DFT results

Compound  Space group  Method  Remark  Calculated band gap E_g [eV]  lab value
GaAsF6  R-3  DD-RSH-CAM with spin-orbit coupling  -  7.6  -
CuCoBr4  I-4  hybrid DFT (HSE06)  -  1.6  -
P2Te2O9  Cc  hybrid DFT (HSE06)  -  5.0  band gap 4.3 eV
Y7ScO12  C2/c  DFT (r2SCAN)  -  4.5  -
CaPdGe  Imm2  DFT (r2SCAN)  -  0.0  -
ordered Hg0.5Zn0.5SnAs2  I-4  hybrid DFT (HSE06)  without spin-orbit coupling  0.1  -
MgGeN2  I-42d  an optimally tuned hybrid with spin-orbit coupling  -  4.5  MgGeN2 (Pna21): band gap 4.28 eV (film, optical transmittance)
Sr3(SH)4S  C2  hybrid DFT (HSE06)  -  4.6  -
Cd2TeSe  P-4m2  DD-RSH-CAM with spin-orbit coupling  -  1.5  -
LiAlMo2O8  P-1  HSEsol  -  5.3  -
Pb2MoO5  C2/m  G0W0 with spin-orbit coupling  -  4.5  band gap 4.25 eV (single crystal, optical absorption edge)
SrLaGaO4  Cmcm  hybrid DFT (HSE06)  -  4.8  -
β-CuSCN  R3m  hybrid DFT (HSE06)  -  3.5  optical gap 3.6 eV (β, p-type, absorption edge at 345 nm, diffuse reflectance)
phe-BeP2N4  -  hybrid DFT (HSE06)  -  5.6  -
NO3Cl  P2_12_12_1  hybrid DFT (HSE06)  -  5.0  -
ZrGeO4  I4_1/a  hybrid DFT (HSE06)  -  5.8  -
trigonal GeSb4Te7  -  hybrid DFT (HSE06)  -  0.4  GeSb4Te7 (amorphous): optical gap 0.5 eV (film, optical transmission)
K2HgSnTe4  I-42m  HSEsol  -  1.1  -
zincblende Ge0.5Si0.5  F-43m  DD-r2SCANH with spin-orbit coupling  -  1.0  Ge0.5Si0.5 (alloy, amorphous): optical gap 1.45 eV (film, hydrogenated a-Si,Ge:H, about 50 at.% Ge, glow discharge, Tauc plot)
Mg6ZrO8  Fm-3m  hybrid DFT (HSE06)  -  6.2  -
HfTi2N4  Pnma  hybrid DFT (HSE06)  -  0.7  -
HgGa4As4S  Cm  hybrid DFT (HSE06)  -  1.1  -
defect chalcopyrite CdAl2S4  I-4  hybrid DFT (HSE06)  -  4.0  band gap 3.82 eV (single crystal, 295 K, transmittance and reflectance)
NaCd4P3  R-3m  hybrid DFT (HSE06)  -  0.7  NaCd4P3 (R-3m): band gap 1.0 eV (nanostructure, diffuse reflectance)
Ba3Ir  Pnma  DFT (r2SCAN)  -  0.0  -
Mn3V2O8  Cmce  r2SCAN+U  -  2.0  -
Li2Cr(CO3)(PO4)  P2_1  r2SCAN+U  -  3.6  -
CdSb2S4  C2/m  hybrid DFT (HSE06)  -  2.2  -
Mn6O11(OH)  Cc  hybrid DFT (HSE06)  -  1.4  -
MgGa2N2  R-3m  hybrid DFT (HSE06)  -  2.4  -
Y3AlN2  P6_3/mmc  DFT (r2SCAN)  -  0.0  -
BeAu2SiTe4  I-4  HSE06+D3  -  1.1  -